Computed values

Crystal  Space group  System  Theory  Result  experimental value
Zn/H/2-layer Si/GaP(110)  -  -  Ours   (r2SCAN)  Schottky barrier to the conduction band 1.02 eV  -
CsLi2(OH)3  P21/m  -  r2SCAN meta-GGA  net magnetization 0.00 μB/atom  -
Li2ZrPtSb2  P-4m2  -  r2SCAN+rVV10  cell volume per atom 21.1 Å3/atom  -
LiSrPd4 (041) surface  Cmmm  -  DFT-LDA  surface formation energy 1.28 J/m²  -
PaAu2In  Fm-3m  (110) surface  PET-MAD, on a structure that it relaxed and DFT didn't  ΔE_ads of H* (MLFF energy, MLFF-optimised geometry) -0.19 eV  -
RbLaS2  R-3m  -  r2SCAN+rVV10  cell volume per atom 30.4 Å3/atom  volume 30.54 Å³/atom (293 K, diffraction)
Si: the Si(001) surface with 2 B and 4 H added, structure a734d2  -  -  r2SCAN meta-GGA  total energy change from the initial state -1.13 eV  -
MgNi2  P63/mmc  -  r2SCAN meta-GGA  highest magnetic moment on any atom 0.52 Bohr magnetons; magnetization 0.22 T; abs((N_↑ − N_↓)/(N_↑ + N_↓)) at E_F 57 %; energy of the lowest non-ferromagnetic order relative to the ferromagnetic state 2 meV per magnetic atom  -